- GaZnMn6N2 (Fm-3m): LDA (remark: doubtful) net moment 0.56 μB/atom
- MoLiP2O8 (P2_1/c), -1.5% uniaxial strain along [100]: PBE volume 12.4 Å³/atom
- Zn5Se2Te3 (R3m): PBE volume 27.4 Å³/atom
- H2TaVS6 (R3): PBE+D3(BJ) density of states within about 0.2 eV of the Fermi level 0.313 states/eV per atom
- NbBiSe4 (P-6m2), -3.6% biaxial strain in the (0001) plane, other dimensions held: PBE+D3(BJ) mean distance to the nearest neighbour 2.739 Å, shortest distance from Se to its first shell of neighbours 2.594 Å, longest distance from Se to its first shell of neighbours 2.885 Å
- PdPtSi (P-43m): PBE energy of formation -0.68 eV/atom
- PbHfMg2O6 (Amm2): LDA density 6.216 g/cm³, mean distance to the nearest neighbour 1.962 Å, lattice constant a 7.696 Å, lattice constant b 5.754 Å, lattice constant c 6.397 Å, mean distance from the Mg site to its 5 nearest neighbours 2.215 Å
- PdPtSe4 (P2_1/c): HSE06@PBE calculated band gap 0.76 eV
- CuGaInO4 (R3m), +1.5% uniaxial strain along [11-20]: PBEsol density of states within about 0.2 eV of the Fermi level 0.299 states/eV per atom, spin polarisation near the Fermi level -85.42 %, largest spin moment on one atom 0.593 μB
- MoTaGeSi3 (Amm2), +1.5% biaxial strain in the (001) plane: PBEsol lattice constant a 4.672 Å, lattice constant b 4.675 Å, lattice constant c 8.005 Å, density 8.239 g/cm³, mean distance to the nearest neighbour 2.650 Å, shortest distance from Mo to its first shell of neighbours 2.671 Å
- GeBi2Sb2I2 (R-3m), -0.8% biaxial strain in the (0001) plane: rev-vdW-DF2 volume 33.2 Å³/atom
- orthorhombic TiBaO3, +1% biaxial strain in the (010) plane: PBE calculated band gap 2.41 eV; vs expt.: unstrained TiBaO3 (perovskite, P4mm): band gap = 3.3 eV (approximate)
- tetragonal TiPbO3: optB88-vdW volume 13.0 Å³/atom; vs expt.: volume = 12.67 Å³/atom (158 K, diffraction)
- B1 BaS, at 1.5 GPa: r2SCAN lattice constant a 6.355 Å, density 4.383 g/cm³, mean distance to the nearest neighbour 3.178 Å, shortest distance from S to its first shell of neighbours 3.178 Å, longest distance from S to its first shell of neighbours 3.178 Å, change in volume -3.064 %; vs expt.: BaS (cubic, Fm-3m) at ambient pressure: density = 4.25 g/cm³ (298 K); BaS (rocksalt, Fm-3m) at ambient pressure: a = 6.37 Å (298 K)
- MgSiP2 (Pna2_1): PBE calculated smallest direct gap 1.954 eV; vs expt.: MgSiP2 (chalcopyrite, I-42d): band gap = 2.34 eV (UV-vis-NIR transmittance)
- HfSi3O8 (P3m1): PBEsol energy of formation -2.94 eV/atom
- α-HgI2 (P42/nmc): PBE+D3(BJ) volume 40.0 Å³/atom; vs expt.: volume = 39.46 Å³/atom (diffraction)
- Al2PAs (R3m): LDA lowest optical phonon at the zone centre (negative if imaginary) 85.97 cm⁻¹
- AlIn2AsSb2 (Imm2), -3% biaxial strain in the (001) plane: LDA volume 28.8 Å³/atom
- Cu2Cr2PAs (P4mm): PBEsol density of states within about 0.2 eV of the Fermi level 0.484 states/eV per atom, spin polarisation near the Fermi level -0.84 %, largest spin moment on one atom 2.355 μB
- Mo2Se3Te (P3m1), +1.6% biaxial strain in the (0001) plane, other dimensions held: r2SCAN+rVV10 calculated band gap 0.56 eV; vs expt.: Mo2Se3Te (alloy, P63/mmc): optical gap = 1.42 eV (1 layer, photoluminescence peak)
- Al2CoRu (P4/mmm), +2% uniaxial strain along [110]: PET-OMat-S (machine-learned potential) energy relative to the unstrained cell 3.613 meV/atom, uniaxial stress, positive in tension 4.456 GPa
- zinc-blende CdSe (F-43m): PBE+D3 shear modulus (Hill average) 14.08 GPa, Young's modulus (Hill average) 38.65 GPa, elastic constant C11 61.01 GPa, elastic constant C12 45.61 GPa, elastic constant C44 21.06 GPa; vs expt.: CdSe (F-43m): Young's modulus = 53 GPa (film, on GaSb (211)B substrate, nanoindentation); CdSe (P63mc): shear modulus = 15.3 GPa
- Al4SeS3 (P-3m1), P-3m1 order with 0% unlike pairs: PBE+D3(BJ) energy relative to the P3m1 order -0.172 meV/atom
- rock-salt TiC: PBEsol (remark: without LO-TO splitting) top optical phonon 542 cm-1
- corundum V2O3 (R-3c), +1.5% biaxial strain in the (0001) plane: PBEsol (remark: doubtful) density of states within about 0.2 eV of the Fermi level 0.341 states/eV per atom, spin polarisation near the Fermi level 46.10 %
- NbRuSr2O6 (P4/mmm): MACE-MPA-0 (machine-learned potential) bulk modulus 153 GPa
- Li3Fe3PdO8 (R-3m): PBEsol energy of formation -1.34 eV/atom
- CrAg8O6 (P6_3cm): PBE+U lattice constant a 5.604 Å, lattice constant c 17.07 Å
- Sn3NbS8 (R-3m): MACE-MPA-0 (machine-learned potential) lowest optical phonon at the zone centre (negative if imaginary) 41.56 cm⁻¹
- PtSrSb (P-6m2): PBE (remark: without LO-TO splitting) top optical phonon 181 cm-1
- SnK4O4 (P-1), -0.5% biaxial strain in the (001) plane: PBEsol calculated smallest direct gap 2.517 eV